Simulation summary

With GGA-PBEsol, we obtain for YGa [Cmcm] a formation energy of -0.70 eV atom⁻¹. When YGa (Cmcm) is measured, the formation enthalpy is -140 kJ/mol (powder, high-temperature direct synthesis calorimetry).